{"formula": "ZrSn2Te6", "sg": "P-31m, #162", "xc": "DFT (LDA)", "remark": "without LO-TO splitting", "top zone-centre optical mode [1/cm]": 188}
{"formula": "Heusler MgNi2In", "sg": "Fm-3m", "xc": "DFT-HSE06", "remark": "without LO-TO splitting", "top zone-centre optical mode [1/cm]": 279}
{"formula": "Zn2Si2PAs3", "sg": "C2, #5", "case": "ε_biax = +2% in the (001) plane", "xc": "DFT-r2SCAN", "remark": "without LO-TO splitting", "top zone-centre optical mode [1/cm]": 432}
{"formula": "TiSe", "sg": "P63/mmc", "case": "-1% uniaxial strain along [0001]", "xc": "DFT (LDA)", "remark": "without LO-TO splitting", "top zone-centre optical mode [1/cm]": 283}
{"formula": "IrSnSe", "sg": "P21/c, #14", "xc": "DFT-r2SCAN", "remark": "without LO-TO splitting", "top zone-centre optical mode [1/cm]": 267}
{"formula": "WV3S6Te2", "sg": "P3m1, #156", "xc": "r²SCAN+rVV10", "remark": "without LO-TO splitting", "top zone-centre optical mode [1/cm]": 417}
{"formula": "Hf3Te2Se", "sg": "R32, #155", "xc": "PET-OMat-S (machine-learned potential)", "remark": "without LO-TO splitting", "top zone-centre optical mode [1/cm]": 197}
{"formula": "ScVO4", "sg": "C2/m", "xc": "DFT-PBEsol", "remark": "without LO-TO splitting", "top zone-centre optical mode [1/cm]": 907, "lab value": "ScVO4 (I41/a): highest zone-centre phonon 826.1 cm⁻¹ (powder, Raman)"}
{"formula": "Ga2Al5P4Sb3", "sg": "R3m, #160", "xc": "DFT-r2SCAN", "remark": "without LO-TO splitting", "top zone-centre optical mode [1/cm]": 449}
{"formula": "AuAlS2", "sg": "P63/mmc, #194", "xc": "PBEsol+D3(BJ)", "remark": "without LO-TO splitting", "top zone-centre optical mode [1/cm]": 522}
{"formula": "CaO (calcia)", "sg": "P63/mmc, #194", "case": "ε_biax = +0.75% in the (0001) plane", "xc": "DFT-r2SCAN", "remark": "without LO-TO splitting", "top zone-centre optical mode [1/cm]": 529, "lab value": "unstrained CaO (Fm-3m): highest zone-centre phonon 311 cm⁻¹"}
{"formula": "Zr6CuGa", "sg": "Pm-3, #200", "xc": "SevenNet-l3i5 (machine-learned potential)", "remark": "without LO-TO splitting", "top zone-centre optical mode [1/cm]": 203}
{"formula": "CMn2", "sg": "P-3m1", "xc": "DFT-PBEsol", "remark": "without LO-TO splitting", "top zone-centre optical mode [1/cm]": 638}
{"formula": "Nb2MoZn", "sg": "P4/mmm", "case": "-1.5% uniaxial strain along [110]", "xc": "DFT-PBEsol", "remark": "without LO-TO splitting", "top zone-centre optical mode [1/cm]": 255}
{"formula": "Ti2In", "sg": "P63/mmc, #194", "xc": "HISS", "remark": "without LO-TO splitting", "top zone-centre optical mode [1/cm]": 289}
{"formula": "CoB (cobalt monoboride)", "sg": "Pnma, #62", "case": "ε_biax = -0.8% in the (001) plane", "xc": "HISS", "remark": "without LO-TO splitting", "top zone-centre optical mode [1/cm]": 763}
{"formula": "BaRu2C2", "sg": "I4/mmm, #139", "xc": "DFT-r2SCAN", "remark": "without LO-TO splitting", "top zone-centre optical mode [1/cm]": 521}
{"formula": "LN-type zinc metatitanate", "xc": "DFT-PBEsol", "remark": "without LO-TO splitting", "top zone-centre optical mode [1/cm]": 767}
{"formula": "Hf2Ti2CN2", "sg": "Imm2, #44", "xc": "DFT-PBEsol", "remark": "without LO-TO splitting", "top zone-centre optical mode [1/cm]": 636}
{"formula": "SrBeSbH", "sg": "P3m1, #156", "case": "under uniaxial strain of +3% in the [0001] direction, other dimensions fixed", "xc": "DFT-HSE06", "remark": "without LO-TO splitting", "top zone-centre optical mode [1/cm]": 1470}
{"formula": "c-boron phosphide", "case": "+1.5% shear deformation between [110] and [001]", "xc": "DFT-HSE06", "remark": "without LO-TO splitting", "top zone-centre optical mode [1/cm]": 851, "lab value": "unstrained BP (zinc blende, F-43m): highest zone-centre phonon 794 cm⁻¹ (300 K, Raman scattering)"}
{"formula": "In2Ga2P3Sb", "sg": "R3m, #160", "case": "keeping the In2Ga2As3Sb lattice", "xc": "DFT-r2SCAN", "remark": "without LO-TO splitting", "top zone-centre optical mode [1/cm]": 324}
{"formula": "Ti2VSi2", "sg": "P4/mbm, #127", "case": "+0.5% strain applied along the [110] axis", "xc": "DFT-r2SCAN", "remark": "without LO-TO splitting", "top zone-centre optical mode [1/cm]": 491}
{"formula": "Mg3Zn2O5", "sg": "C2/m", "case": "-0.75% biaxial strain in the (010) plane", "xc": "rigid-ion Morse (force field)", "remark": "without LO-TO splitting", "top zone-centre optical mode [1/cm]": 676}